DFT results

formula	space group	case	method	remark	result	expt.
Pb2ZrTiO6	Pmm2	+4.5% biaxial strain in the (001) plane	SevenNet-0 (machine-learned potential)	doubtful: the cells may differ in a second way, such as a distortion that only some of them made, so their differences needn't come from the stated change	energy relative to the unstrained cell 10.93 meV/atom	-
HgTe	P3221	at 0.5 GPa	MACE-MPA-0 (machine-learned potential)	-	volume 33 Å³ per atom	HgTe (F-43m) at ambient pressure: volume = 33.85 Å³/atom (diffraction)
InN	-	-1.5% isotropic strain within the (0001) plane	PBE0	-	calculated smallest direct gap 1.421 eV	unstrained InN (P63mc): band gap = 0.7 eV (photoluminescence)
Na3SbS3	R3c, No. 161	under 2 GPa	GLLB-SC	-	hole mass (harmonic mean over directions) 0.893 m_e	-
AuSe2	Pnnm, No. 58	same cell size and shape as CuSe2	DFT (PBE)	-	mean distance to the nearest neighbour 2.405 Å; mean distance from the Au site to its 6 nearest neighbours 2.589 Å	-
NaCl	-	uniaxial strain ∥ [001]: -1%	PET-MAD-S 1.6 (machine-learned potential)	-	energy relative to the unstrained cell 0.394 meV/atom; uniaxial stress, positive in tension -0.588 GPa	-
Hg2GaAlO4	P-3m1	-	SevenNet-l3i5 (machine-learned potential)	-	volume 13 Å³ per atom	-
Ru4SiGe	P-6m2	-	DFT (PBEsol)	-	energy of formation 0.0 eV per atom	-
PdWSi	I4mm, No. 107	-	DFT (PBE)	-	density of states within about 0.2 eV of the Fermi level 0.924 states/eV per atom; mean Fermi velocity 3.184 10⁵ m/s	-
TiSiC2	P3m1, No. 156	+3.6% (0001) biaxial strain, out-of-plane dimension fixed	DFT (PBE)	-	static permittivity 20	-
AlGa3In2As6	Cm, No. 8	uniaxial strain ∥ [100]: +1%	DFT (PBEsol)	-	energy relative to the unstrained cell 0.780 meV/atom; uniaxial stress, positive in tension 1.071 GPa	-
TiSi2C3	P3m1, No. 156	-	PET-OMat-S (machine-learned potential)	-	volume 11 Å³ per atom	-
ZrSiC2	P6_3mc, No. 186	+2% isotropic strain within the (0001) plane	DFT (PBEsol)	doubtful	mean electronic relative permittivity 13.90; long-wavelength refractive index (mean over directions) 3.728	-
Ni5Lu	P6/mmm, No. 191	+2.4% (11-20) biaxial strain, out-of-plane dimension fixed	WC	-	calculated band gap 0.0 eV	-
ordered InP0.25Sb0.75	Cm, No. 8	-	DFT (PBEsol)	-	energy of formation -0.1 eV per atom	-
Mo2SSe3	-	sheet, +4% uniaxial strain along a shortest lattice vector	Stillinger-Weber (force field)	-	lowest optical phonon at the zone centre (negative if imaginary) 124.2 cm⁻¹	-
HfTiNi2Sn2	Pmn21	+4.5% biaxial strain in the (100) plane, other dimensions held	PET-MAD-S 1.6 (machine-learned potential)	without LO-TO splitting	top optical phonon 221 cm⁻¹	-
ordered Ta0.25Nb0.75P	C2/m, No. 12	-	DFT (PBEsol)	-	density 7.612 g/cm³; mean distance to the nearest neighbour 2.457 Å; lattice constant a 11.77 Å; lattice constant b 3.532 Å; lattice constant c 6.199 Å; β of the conventional cell 98.88 °	-
AsGa2BN4	Pm, No. 6	-	HSE06@PBE	-	calculated smallest direct gap 2.586 eV	-
Gd6Ir7Al16	Fm-3m	-	PBE+U	-	largest spin moment on one atom 6.950 μB	-
β-FeB	Pnma	-1% biaxial strain in the (001) plane	DFT (PBE)	-	volume 8 Å³ per atom	unstrained FeB (Pnma): volume = 8.23 Å³/atom (300 K, diffraction)
ordered In0.5Al0.5As	F-43m, No. 216	-	HSE06@PBE	-	calculated smallest direct gap 1.363 eV	-
SnCdCs2Br5Cl	Amm2, No. 38	-	DFT (PBEsol)	-	density 4.436 g/cm³; mean distance to the nearest neighbour 2.951 Å; lattice constant a 5.691 Å; lattice constant b 11.22 Å; lattice constant c 10.93 Å; mean distance from the Cd site to its 6 nearest neighbours 2.741 Å	-
anti-CdCl2-type Cs2O	-	-	r2SCAN+D3(BJ)	-	static permittivity 11	-
AlYN2	R-3m, No. 166	-	PET-MAD-S 1.6+D3(BJ) (machine-learned potential)	-	elastic constant C44 121.8 GPa	-
cubic Na3SbSe4	-	+2.4% isotropic strain within the (001) plane	MS2	-	calculated band gap 1.4 eV	-
MoWO5	I4mm	-	optB88-vdW	-	density of states within about 0.2 eV of the Fermi level 0.424 states/eV per atom	-
Au6CoSi	P4/mmm, No. 123	-	DFT-LDA	-	volume 16 Å³ per atom	-
CdPbTe2	P3m1, No. 156	under 2 GPa	mBJ	-	hole mass (harmonic mean over directions) 0.433 m_e	-
Sn3AgAu7Ni5	Amm2, No. 38	-	DFT (PBEsol)	-	volume 16 Å³ per atom	-
Al5InP6	Cm, No. 8	-	DFT (PBEsol)	doubtful	mean electron mass 0.33 electron masses	-
Sn2Ni2Cu3Ag	R3m, No. 160	under 10 GPa	DFT (PBE)	-	change in volume -6.713 %	-